Bi2FeS4 (Pnma) / r²SCAN / volume per atom: 22.9 Å³/atom
orthorhombic W3ZnK4O12 (#19) / HSE / volume per atom: 20.9 Å³/atom; vs measured: W3ZnK4O12 (P-1): volume = 17.56 Å³/atom (diffraction)
orthorhombic SnNbTi2N (#63) / r²SCAN / volume per atom: 15.2 Å³/atom
Sm-type Tm / r²SCAN / volume per atom: 30.3 Å³/atom; vs measured: Tm (P63/mmc): volume = 30.27 Å³/atom (diffraction)
tetragonal Ag3Pm5 (#123) / r²SCAN / volume per atom: 28.1 Å³/atom
Ti3GeO8 (Cmmm) / r²SCAN+rVV10 / volume per atom: 10.1 Å³/atom
tetragonal W2B (#140) / r²SCAN / volume per atom: 12.3 Å³/atom; vs measured: volume = 12.26 Å³/atom (diffraction)
orthorhombic Sr3As4 (#43) / r²SCAN+rVV10 / volume per atom: 28.3 Å³/atom; vs measured: volume = 28.30 Å³/atom (diffraction)